Computed values

Within r2SCAN, Mg2Cd2SeTe3 in P3m1 is found to have a volume of 33 Å³/atom.
Within PET-OMat-S (machine-learned potential), KRhSe2 in R-3m is found to have a bulk modulus of 50 GPa.
In3BP4 in P-4m2 (on the lattice of Ga3BP4) was studied in HSE06, where its computed band gap equals 0.5 eV.
Ga2S3 in Imm2 was studied in PBEsol (remark: without LO-TO splitting), where its highest zone-center phonon equals 393 cm-1. Experiment gives Ga2S3 (Cc) a highest zone-centre phonon of 407 cm⁻¹ (powder, Raman scattering).
Al2InTe3 in C2/m was studied in r2SCAN+D3(BJ), where its hole mass (harmonic mean over directions) equals 0.473 m_e and its highest zone-centre vibration of the computed cell equals 422.7 cm⁻¹.
Al2B4N3P3 in C222 ([100] axis strained uniaxially by +3%) was studied in PBEsol (remark: without LO-TO splitting), where its highest zone-center phonon equals 891 cm-1.
TaLi3Se4 in P-43m was studied in PET-OMat-S (machine-learned potential), where its formation energy equals -1.1 eV/atom.
WIrO4 in I4_1md was studied in r2SCAN+SOC, where its magnetic moment equals 0.2 μB/atom.
Within HSE12s+SOC, AuAl in Cm is found to have a computed band gap of 0.0 eV. As measured, AuAl (monoclinic B31, P21/m) has a band gap of 0 eV (metallic, no gap).
Within HSE06, VZrHfN2 in R3m (in the unit cell of HfZrNbN2) is found to have a computed band gap of 0.0 eV.
Within r2SCAN+rVV10, Li5NaCl3Br3 in P1 is found to have an energy of mixing from Li2ClBr and Na2ClBr in the P-4m2 structure of 4.648 meV/atom.
Within HSE06, RhPdCaP2 in I-4m2 is found to have a computed band gap of 0.0 eV.